KBiO2 (space group R-3m) was studied in MACE-MPA-0 (machine-learned potential), where its volume equals 18 Å³ per atom. In the lab, KBiO2 (C2/c) shows a volume of 18.92 Å³/atom (diffraction).

Within PET-OMat-S (machine-learned potential), MoCo2 (space group Fd-3m) is found to have a frequency of the lowest Γ-point optical mode (negative values denote imaginary frequencies) of -45.76 1/cm.

Within MACE-MPA-0 (machine-learned potential), Ru (space group P63/mmc, no. 194) is found to have a frequency of the lowest Γ-point optical mode (negative values denote imaginary frequencies) of 104.0 1/cm.

HfTi3C3N (space group R3m, no. 160) was studied in PET-OMat-S (machine-learned potential), where its elastic modulus C44 equals 175.3 GPa.